Simulation summary

Task: estimate the DFT-PBEsol result for the (11-20) surface of MgTlO6I (space group P312) (7.8 Å film).
Answer: surface energy σ 1.15 J/m^2

Q: What does WC give for the (101) facet of Ag5HfMg4 (space group No. 123) (12.5 Å film)?
A: The N(E) within ~0.2 eV of E_F is 0.488 states/eV per atom.

Task: estimate the BLYP result for the neutral Sc vacancy in NSc2TiZn (space group No. 123) (30-atom cell).
Answer: N(E) within ~0.4 eV of E_F 0.776 states/eV per atom

Task: estimate the DFT-PBEsol result for Ni2TeY2 (space group No. 187).
Answer: volume per atom 21.5 Å³/atom

Task: estimate the rVV10 result for MoS4Te4W3 (space group No. 8).
Answer: electron band mass 0.96 m_0

Q: What does DFT (r2SCAN) give for a (010)-oriented film of manganese tetraboride (MnB4) (about 11 Å thick, with C for the outermost B) (remark: doubtful)?
A: The WF is 5.61 eV.

Task: estimate the DFT (r2SCAN) result for a 2D sheet of Se8Ta3W (space group No. 8) (2 layers).
Answer: computed E_g 0.00 eV

Q: What does hybrid DFT (HSE06) give for the (100) facet of AuTa2 (space group No. 69) (9.1 Å film)?
A: The computed E_g is 0.00 eV.

Q: What does HSEsol give for Ag2GeS3 (space group No. 9)?
A: The computed E_g is 1.45 eV.
Measurements on Ag2GeS3 (Cmc21) find a band gap of 1.98 eV (optical absorption edge).

Q: What does HISS give for the (11-20) facet of InNTi2 (space group No. 160) (6.1 Å film) (remark: doubtful: it includes the strain energy of another functional's geometry)?
A: The surface energy σ is 1.82 J/m^2.

Task: estimate the hybrid DFT (HSE06) result for silver gallium telluride (AgGaTe2) (space group No. 14).
Answer: a-axis length 8.394 Å, b lattice parameter 8.428 Å, lattice parameter c 7.573 Å, mass per unit volume 5.889 g/cc, average nearest-neighbour interatomic distance 2.678 Å and angle β between the conventional lattice vectors a and c 114.3 degrees
As measured, AgGaTe2 (chalcopyrite, I-42d) has a density of 6.05 g/cm³ (X-ray).

Q: What does DFT (r2SCAN) give for Cu4Ni2Pt (space group No. 2)?
A: The volume per atom is 11.8 Å³/atom.